Simulation summary

Within r2SCAN+rVV10, Li3Fe5S8 [P1] is found to have a computed band gap Eg of 0.2 eV.
Within hybrid DFT (HSE06), F₈LiRe [P4/nnc] is found to have a computed band gap Eg of 3.2 eV.
Within r2SCANh, hexagonal magnesium boron nitride is found to have a computed band gap Eg of 2.5 eV.
Within r2SCAN+rVV10, H26Si14C5O25 [P1] is found to have a computed band gap Eg of 7.3 eV.
diiodine trioxide [Cmcm] was studied in hybrid DFT (HSE06), where its computed band gap Eg equals 1.7 eV.
KNaO [Fddd] was studied in r2SCANh, where its computed band gap Eg equals 3.1 eV.
Within hybrid DFT (HSE06), AuI₂Tl [I4₁/amd] is found to have a computed band gap Eg of 2.2 eV.
H₃MnNa [P4/mmm] was studied in r2SCANh, where its computed band gap Eg equals 0.0 eV.
Within hybrid DFT (HSE06), barium cadmium tantalate [P3̄m1] is found to have a computed band gap Eg of 5.2 eV.
K₃S₄Ta [Cmc2₁] was studied in DFT (PBE), where its computed band gap Eg equals 2.7 eV.
Within GW (G0W0@r2SCAN), La₃NS₃ [Pnma] (start: r²SCAN) is found to have a computed band gap Eg of 2.4 eV.
Within HSE06+D3, IrPSe [R3] is found to have a computed band gap Eg of 2.1 eV.
Within hybrid DFT (HSE06), Ba₂O₆TeZn [Fm3̄m] is found to have a computed band gap Eg of 2.6 eV. When Ba2O6TeZn (12-layer polytype, R-3m) is measured, the band gap is 3.52 eV (powder, UV-visible absorption).
Cs2Pb2S3 [R-3m] was studied in hybrid DFT (HSE06), where its computed band gap Eg equals 1.3 eV.
chalcopyrite CuAlSe2 [I-42d] was studied in DD-r2SCANH with spin-orbit coupling, where its computed band gap Eg equals 2.5 eV. In experiments on CuAlSe2 (I-42d), the band gap is 2.7 eV (chalcopyrite, 298 K).
Within hybrid DFT (HSE06), C₂CaO₆Zn [R32] is found to have a computed band gap Eg of 5.9 eV.
Within DFT (r2SCAN), MgNiGa [Imma] is found to have a computed band gap Eg of 0.0 eV.
LiN₂V [R3̄m] was studied in hybrid DFT (HSE06), where its computed band gap Eg equals 0.3 eV.
CoLaO₄Sr [P1̄] was studied in r2SCAN+U, where its computed band gap Eg equals 1.6 eV.
KMgP [P2₁3] was studied in HSEsol, where its computed band gap Eg equals 1.8 eV.
Within hybrid DFT (HSE06), monoclinic potassium hexabromostannate is found to have a computed band gap Eg of 2.8 eV.
AuLu₂O₄Rb [P3̄m1] was studied in hybrid DFT (HSE06), where its computed band gap Eg equals 3.6 eV.
Ga₃Ir₂LuSc₂ [P3m1] was studied in DFT (PBE), where its computed band gap Eg equals 0.0 eV.
AlHSe [C2/m] was studied in r2SCAN+rVV10, where its computed band gap Eg equals 2.8 eV.